DFT results

LiInCr4O8 (F-43m) by r²SCAN+U → ρ 5.07 g/cc, energy above the convex hull of competing phases -3 meV atom⁻¹
orthorhombic Fe1 Li1 O4 Ti1 (Imma), element: Li by r²SCAN+U → avg. E_bind of Li in the lattice 5.03 eV atom⁻¹, average voltage for full Li extraction 5.03 V, Li-induced volumetric strain with respect to the empty framework 3.4 %, energy above the convex hull of competing phases for the host emptied of all lithium 267 meV atom⁻¹, mean Li extraction potential from full to zero Li content 5.03 V
hexagonal S1 Se1 Ta1 (P6_3mc) by r²SCAN+rVV10 (remark: the magnetic order is undecided) → highest magnetic moment on any atom 0.33 Bohr magnetons, magnitude of the spin polarisation of the Fermi-level density of states 46 %
rhombohedral Ge7 Li7 Mn7 Ni6 (R3) by r²SCAN → highest magnetic moment on any atom 3.82 Bohr magnetons, saturation magnetization 0.96 T, magnitude of the spin polarisation of the Fermi-level density of states 66 %, energy change from FM to the most stable non-FM ordering 71 meV per magnetic atom
orthorhombic Cu2 F7 K1 (Immm) by r²SCAN → heat of formation -1.98 eV atom⁻¹
Nb3PtB4 (Pmmm), no spin by GGA-PBE → elastic shear modulus 140 GPa, modulus of elasticity 357 GPa
tetragonal Al2 B6 La1 Li1 (I4/mmm) by GGA-PBE → volume per atom 12.6 Å3/atom
D022 NbGa3 by GGA-PBE → volume per atom 16.1 Å3/atom [observed: volume 15.65 Å³/atom (293 K, diffraction)]
monoclinic B2 Ba1 Hf1 O6 (P2_1/m) by GGA-PBE → ρ 5.76 g/cc, energy above the convex hull of competing phases 63 meV atom⁻¹, atomization energy per atom 6.85 eV atom⁻¹
LiBeSb (P63mc) by HSEsol → theoretical smallest direct band-gap energy Eg,dir 1.67 eV, ρ 4.65 g/cc, energy above the convex hull of competing phases 14 meV atom⁻¹
monoclinic Ba2 O6 Sr1 W1 (P2_1/c) by GGA-PBEsol → net spin moment 0.00 μ_B/atom
orthorhombic Cr1 F1 O3 V1 (Amm2) by r²SCAN+U → heat of formation -2.58 eV atom⁻¹
rhombohedral aluminum orthoborate (R-3) by r²SCAN → heat of formation -2.76 eV atom⁻¹
orthorhombic Br1 Cs1 Hg1 I2 (Pbam) by r²SCAN+rVV10 → volume per atom 40.7 Å3/atom
tetragonal Mn1 Os1 (I4_1/amd) by r²SCAN → highest magnetic moment on any atom 3.17 Bohr magnetons, saturation magnetization 0.00 T, magnitude of the spin polarisation of the Fermi-level density of states 0.0 %, energy change from FM to the most stable non-FM ordering -250 meV per magnetic atom
tetragonal As4 Li3 V4 (P4mm) by r²SCAN → net spin moment 0.00 μ_B/atom